Simulation summary

[DFT (PBE)] monoclinic KTlO [C2/m, No. 12]: cell volume per atom = 24.8 Å^3/atom; vs experimental value: volume = 23.41 Å³/atom (diffraction)
[r²SCAN+rVV10] cubic Tl3SbS4 [I-43m, No. 217]: ΔE_f = -0.36 eV/atom
[vdW-DF-cx] orthorhombic Mg(OH)2 (magnesium dihydroxide) [Fdd2, No. 43]: magnetic moment per atom = 0.00 μB per atom
[DFT (r2SCAN)] monoclinic CsIn2SbO6 [C2/m, No. 12]: ρ = 4.99 g/cm³, ΔE vs. competing phases = 3 meV per atom, atomization energy per atom = 4.28 eV/atom